Simulation summary

r²SCAN predicts that Sr2AuAs (P2_1/m, #11) has a volume of 29.1 Å³ per atom.
r2SCAN+rVV10 gives Ag2GeTe3 (Cc, #9) a density of 6.09 g/cm³, an energy above competing phases of 4 meV/atom and a cohesive energy of 3.04 eV/atom.
r2SCAN+rVV10 predicts that Li2ZnGeSe4 (I-4, #82) has a volume of 23.0 Å³ per atom. Experimentally, Li2ZnGeSe4 (Pc) has a volume of 23.15 Å³/atom (296 K, diffraction).
r2SCAN+U gives Rb4Mn3F12 (I4_1/amd, #141) a volume of 16.0 Å³ per atom.